## B2 AlFe, +2.4% equibiaxial strain in (001)
DFT (LDA) results
mean atomic volume: 11.4 A^3/atom
experiment: unstrained AlFe (Pm-3m): volume 12.32 Å³/atom (diffraction)